DFT-r2SCAN run on CdCu (space group Amm2), same cell size and shape as AuCu finished: DOS within ~0.2 eV of E_F = 0.286 states/eV per atom, Fermi velocity averaged over the Fermi surface = 13.12 10⁵ m/s
MACE-MPA-0 (machine-learned potential) run on rutile iron(II) fluoride (space group P42/mnm) finished: mean atomic volume = 12.9 Å3/atom [experiment: volume 12.17 Å³/atom (diffraction)]
r²SCAN+D3(BJ) run on ilmenite-type MgSnO3 (space group R-3) finished: bulk modulus K = 164 GPa
MACE-MPA-0 (machine-learned potential) run on MoFe2B4 (space group Immm), -1.5% uniaxial strain along [001] finished: E(ε) − E(0) = 2.946 meV per atom, uniaxial stress (+ tensile, − compressive) = -7.785 GPa
SCAN run on In2B3N5 (space group Fmm2), at 1.5 GPa (remark: doubtful) finished: reciprocal of the direction-averaged inverse hole effective mass = 1.054 m₀
rev-vdW-DF2 run on HfSi4C5 (space group R3m) (remark: doubtful: it includes the strain energy of another functional's geometry) finished: E_form = -0.20 eV per atom
PBE+D3(BJ) run on ZrTiN2Br2 (space group Pmm2), on the lattice of ZrTiN2Cl2 (remark: without LO-TO splitting) finished: top zone-centre optical mode = 690 cm^-1
rev-vdW-DF2 run on titanium disulfide (space group P-3m1) (remark: doubtful: it includes the strain energy of another functional's geometry) finished: E_form = -1.47 eV per atom [experiment: formation enthalpy -407.1 kJ/mol, or -1.4064 eV/atom (A (low-temperature solid), 298 K)]
DFT-r2SCAN run on gold finished: length of lattice vector a = 4.127 Å, crystallographic density D_x = 18.61 g/cm3, average distance from each atom to its closest neighbor = 2.918 Å [experiment: a = 4.08 Å (fcc), density 19.3 g/cm³ (native gold)]
DFT-r2SCAN run on h-magnesium oxide (space group P63/mmc), at 12 GPa (remark: without LO-TO splitting) finished: top zone-centre optical mode = 610 cm^-1 [experiment: MgO (rocksalt, Fm-3m) at ambient pressure: highest zone-centre phonon 401 cm⁻¹ (powder, IR absorption)]
DFT-PBE run on aluminum niobate (space group P-4m2) finished: lowest Γ-point phonon frequency excluding acoustic modes (imaginary reported as negative) = 49.86 cm^-1, average high-frequency dielectric constant = 6.114, orientationally averaged refractive index in the long-wavelength limit = 2.473, optical birefringence (extraordinary minus ordinary) = -0.374
DFT-PBEsol run on Zn4SSe3 (space group Cc) (remark: doubtful: it relaxed to a cell whose proportions differ from the given one's by over 8%) finished: E_form = -0.70 eV per atom